Simulation summary

crystal & symmetry & system & method & remark & result & experiment \\
\hline
Ge2Si5C5 & No. 8 & - & GFN1-xTB (tight binding) & - & electronic density of states near the Fermi level (within about 0.4 eV) 0.152 states/eV per atom & - \\
Mn2NiS2Se & No. 156 & - & PBEsol & doubtful & cell volume per atom 15 Å3/atom & - \\
Ti8Mo4CN3 & No. 164 & at p = 16 GPa & MACE-MPA-0 (machine-learned potential) & - & cell volume per atom 12 Å3/atom & - \\
LaScO3 & I4/mcm & - & r²SCAN & - & theoretical bandgap 3.7 eV & LaScO3 (Pnma): band gap 6.0 eV (onset of optical conductivity) \\
WMo3S8 & Pmm2 & +2.4% biaxial strain in the (001) plane, other dimensions held & PET-OMat-S+D3(BJ) (machine-learned potential) & - & strain energy E_s 8.699 meV/atom; mean in-plane normal stress in the tension-positive convention 3.084 GPa & - \\
ZnSnAs2 & No. 160 & - & r²SCAN & doubtful: it includes the strain energy of another functional's geometry & energy difference ΔE with respect to the I-42d phase 43.44 meV/atom & - \\
ZrMoO5 & No. 6 & +2% biaxial strain in (010), no Poisson relaxation & PBEsol & - & direction-averaged hole mass m_h (harmonic mean) 1.901 m₀; strain energy E_s 9.574 meV/atom; mean in-plane normal stress in the tension-positive convention 5.662 GPa & - \\
Fe3Pt4Ni5 & No. 38 & (010) biaxial strain, ε = +4.5% & PBEsol & - & unit-cell edge length a 3.832 Å; cell parameter along the b axis 15.11 Å; lattice constant c 5.433 Å; volumetric mass density 13.10 g/cc; average nearest-neighbour interatomic distance 2.498 Å; shortest Ni nearest-neighbour distance 2.455 Å & - \\
Re3MoO12 & No. 107 & at p = 6 GPa & vdW-DF-cx & doubtful & electronic density of states near the Fermi level (within about 0.4 eV) 0.182 states/eV per atom & - \\
ZnCdC2O6 & R-3 & - & PBEsol & - & direction-averaged hole mass m_h (harmonic mean) 1.698 m₀ & - \\
AlB3N2As2 & No. 25 & at p = 2 GPa & r²SCAN & - & direction-averaged hole mass m_h (harmonic mean) 0.301 m₀ & - \\
MgMnO2 & No. 166 & - & PET-OMat-S (machine-learned potential) & not the ground state & cell volume per atom 11 Å3/atom & - \\
YGaAl2O6 & No. 146 & - & PBEsol & - & cell volume per atom 10 Å3/atom & - \\
NbW3Si8 & No. 65 & uniaxial strain ε = +2% along [010] & r²SCAN & - & electronic density of states near the Fermi level (within about 0.4 eV) 0.227 states/eV per atom & - \\
NaCl-type NaBr & - & - & revPBE & - & Debye temperature from elastic constants 195.9 K & Debye temperature 225 K (from elastic constants at 4.2 K) \\
Al4ZrC4 & P-3m1 & - & PBEsol & doubtful: it includes the strain energy of another functional's geometry & formation energy -0.3 eV atom⁻¹ & - \\
Ba3HfO5 & I4/mcm & - & SevenNet-l3i5 (machine-learned potential) & - & minimum optical phonon frequency ω_min at the Γ point (imaginary modes negative) -114.8 cm⁻¹ & - \\
Co8GeSi7 & Cm & - & PBEsol & - & formation energy -0.6 eV atom⁻¹ & - \\
Fe7Co & No. 10 & - & PBEsol & - & formation energy 0.0 eV atom⁻¹ & - \\
ordered ZrGe0.5Si0.5O4 & No. 47 & - & PET-OMAD-S (machine-learned potential) & - & cell volume per atom 11 Å3/atom & - \\
Sc3BBi & No. 221 & - & PBE & doubtful: differences from other cells or methods may come from unequal k-meshes, smearings or other settings & bulk modulus 78 GPa & - \\
SnP2S6 & - & two-dimensional (2D) nanosheet & PBE+D3 & - & E_vac − E_CBM 5.0 eV & - \\
TiSiC2 & No. 156 & (11-20) biaxial strain, ε = +0.8% & HSE06 & - & theoretical smallest direct gap 1.693 eV & - \\
L12 Cu3Ag & Pm-3m & - & PBEsol & - & cell volume per atom 13 Å3/atom & - \\